Calculated properties

| compound | space group | system | method | mean atomic volume [Å³/atom] | experiment |
|---|---|---|---|---|---|
| VPO5 | P4/nmm | started as P4/n | LAK | 11.5 | VPO5 (Pnma): volume 11.87 Å³/atom (diffraction) |
| orthorhombic CdHg₄STe₄ | Imm2, no. 44 | - | r²SCAN | 33.4 | - |
| trigonal InSSbSe₂ | P3m1, no. 156 | -0.5% uniaxial strain parallel to [112̄0] | PET-OMAD-S+D3(BJ) (machine-learned potential) | 23.4 | - |
| monoclinic Ga₂In₂STe₅ | Cm, no. 8 | biaxial ε_∥ = +3%, (100) plane | HSE06 | 34.8 | - |